{"compound": "GaAl2PAs2", "space_group": "P3m1", "method": "GGA-PBEsol", "average volume per atom [Å3/atom]": 22.0}
{"compound": "NaCl-type strontium monoxide", "system": "under biaxial strain of +1.5% in the (001) plane", "method": "rigid-ion Morse (force field)", "average volume per atom [Å3/atom]": 17.5, "experiment": "unstrained SrO (Fm-3m): volume = 14.99 Å³/atom (diffraction)"}